According to r2SCAN+SOC, Sr6IrO (space group P-31m) (+0.8% uniaxial strain parallel to [0001]) has a computed band gap of 0.00 eV. At the PBEsol level, Ag2HgGeSe2Te2 (space group Ama2) (remark: doubtful: it relaxed to a cell whose proportions differ from the given one's by over 8%) shows a computed band gap of 0.00 eV. At the DD-PBE0 level, C10H6I6N2O2 (space group P-1) shows a computed band gap of 2.92 eV. According to HSE06, PbLaPSe (space group R3m) has a computed band gap of 1.23 eV. According to r2SCAN, Mn3NbCd8 (space group P3m1) (under an applied pressure of 10 GPa) has a computed band gap of 0.00 eV. At the PBEsol level, HfCrAu6 (space group P4/mmm) (remark: not the ground state) shows a computed band gap of 0.00 eV. According to HSE12s, Ti4N3O (space group Cmmm) has a computed band gap of 0.00 eV. At the PBEsol+DMFT level, B20 RhSn (under an applied pressure of 3 GPa) shows a computed band gap of 0.00 eV. According to HSE06, foordite (SnNb2O6) ((001) plane strained biaxially by +1.5%) has a computed band gap of 2.56 eV. Experimentally, unstrained SnNb2O6 (C2/c) has a band gap of 2.4 eV. According to PBEsol, Cs2HfF4Br2 (space group C2/m) has a computed band gap of 4.93 eV. At the WC level, α-alane (AlH3) (under an applied pressure of 10 GPa) shows a computed band gap of 2.65 eV. Experimentally, AlH3 (R-3c) at ambient pressure has an optical gap of 3.72 eV (powder, UV-vis diffuse reflectance absorption edge). At the r2SCAN level, CsCu2P (space group I4_1/amd) shows a computed band gap of 1.07 eV.